{"formula": "scheelite-type CaMoO4", "sg": "I41/a", "xc": "HSEsol", "frequency of the highest optical mode at Γ with LO–TO splitting [cm-1]": 955}
{"formula": "MnPSe3", "sg": "R-3, No. 148", "xc": "BLYP", "remark": "it relaxed far from the starting structure", "ΔE_f [eV/atom]": -0.3}
{"formula": "TiBe12", "sg": "I4/mmm", "xc": "vdW-DF3-opt2", "isotropic shear modulus [GPa]": 136, "effective isotropic Young modulus Y [GPa]": 302, "polycrystalline Poisson's ratio ν": 0.109, "elastic modulus C11 [GPa]": 357, "elastic modulus C12 [GPa]": 1.1, "elastic modulus C13 [GPa]": 34.5, "observed": "shear modulus 128 GPa (D2b), Young's modulus 294.9 GPa (polycrystal, nanoindentation), Poisson's ratio 0.099 (D2b)"}
{"formula": "stibnite S3Sb2", "case": "at the r2SCAN+rVV10 geometry", "xc": "mBJ", "computed smallest direct gap [eV]": 1.81, "observed": "smallest direct gap 1.72 eV (single crystal, direct, optical absorption)"}
{"formula": "zinc-blende CuCl", "sg": "F-43m", "case": "on the r2SCAN structure", "xc": "DD-r2SCANH with spin-orbit coupling", "computed smallest direct gap [eV]": 3.05, "observed": "band gap 3.4 eV"}
{"formula": "Ni3O8V2", "sg": "Cmce, No. 64", "xc": "optB86b-vdW", "volume per atom [A^3/atom]": 10, "observed": "volume 10.65 Å³/atom (diffraction)"}
{"formula": "ClFeO", "sg": "Pmmn, No. 59", "xc": "BEEF-vdW, under hydrostatic pressure", "B_0 [GPa]": 24, "observed": "bulk modulus 45 GPa (ClFeO type, 6 K, XRD equation of state)"}
{"formula": "monazite LaO4P", "xc": "PBEsol, Reuss's bound at 300 K, on the crystal relaxed again in that", "B_0 [GPa]": 105, "observed": "bulk modulus 117 GPa (polycrystal)"}
{"formula": "Ba2InSbSe5", "sg": "Cmc21, No. 36", "case": "at the r2SCAN+rVV10 geometry", "xc": "evGW0", "computed band gap E_g [eV]": 1.9, "observed": "band gap 1.92 eV (powder)"}
{"formula": "lawrencite (FeCl2)", "sg": "R-3m", "case": "on the r2SCAN+U+rVV10 structure", "xc": "r2SCAN+U+rVV10 with independent particles and r2SCAN+U+rVV10's gap", "optical dielectric constant": 3.70}
{"formula": "B19 MoPt", "xc": "DFT-r2SCAN", "energy of cohesion [eV/atom]": 6.00}
{"formula": "Heusler MnNi2Sn", "sg": "Fm-3m, No. 225", "xc": "vdW-DF3-opt2", "Ni spin moment [μB]": 0.23, "Mn spin moment [μB]": 3.47}
{"formula": "B3NaO5", "sg": "P21/c, No. 14", "xc": "DFT-HSE06", "cell length a [Å]": 9.021, "unit-cell parameter b [Å]": 11.023, "c-axis length [Å]": 12.092, "β angle [degrees]": 90.83}
{"formula": "trirutile O6Sb2Zn", "case": "single point on the r2SCAN geometry", "xc": "G0W0 from PBE", "computed smallest direct gap [eV]": 2.90, "observed": "band gap 3.31 eV (single crystal, 295 K, UV-vis absorption edge)"}
{"formula": "H3InO3", "sg": "R-3, No. 148", "xc": "DFT-r2SCAN", "energy of cohesion [eV/atom]": 3.92}
{"formula": "PbVO3Cl", "sg": "Pnma", "xc": "r2SCAN, corrected for spin-orbit coupling", "ΔE_f [eV/atom]": -2.0}
{"formula": "CdSb", "sg": "Pbca, No. 61", "xc": "DFT-HSE06", "volume per atom [A^3/atom]": 29, "observed": "volume 28.46 Å³/atom (diffraction)"}
{"formula": "B6P", "sg": "R-3m, No. 166", "xc": "DFT-PBEsol", "volume per atom [A^3/atom]": 9}
{"formula": "α-VIr", "sg": "Cmmm", "xc": "rVV10", "volume per atom [A^3/atom]": 14, "observed": "volume 13.67 Å³/atom (diffraction)"}
{"formula": "GeK4P4S12", "sg": "C2/c, No. 15", "xc": "r2SCANh", "computed smallest direct gap [eV]": 3.30}
{"formula": "C", "sg": "Fd-3m", "xc": "revTPSS", "ν_TO(Γ) [cm-1]": 1301, "zone-center LO phonon frequency [cm-1]": 1301, "observed": "zone-centre TO phonon 1332.5 cm⁻¹ (diamond, single crystal, natural diamond, Raman spectroscopy), zone-centre LO phonon 39.96 THz, or 1333 cm⁻¹ (diamond)"}
{"formula": "1T-S2Zr", "case": "at the r2SCAN+rVV10 geometry", "xc": "r2SCAN+rVV10 with independent particles and HSE06's gap, at 589 nm", "RI": 3.30, "optical birefringence": 0.537, "observed": "refractive index 3.14 (at 589 nm, middle principal value)"}
{"formula": "triclinic CuO4W", "xc": "MS2", "Cu spin moment [μB]": 0.70, "observed": "ordered moment 0.67 μB (for Cu)"}
{"formula": "I3Zr", "sg": "Pmmn, No. 59", "xc": "PBE+D3", "ΔE_f [eV/atom]": -0.9, "observed": "I3Zr (phase not stated): formation enthalpy -397.48 kJ/mol (298 K)"}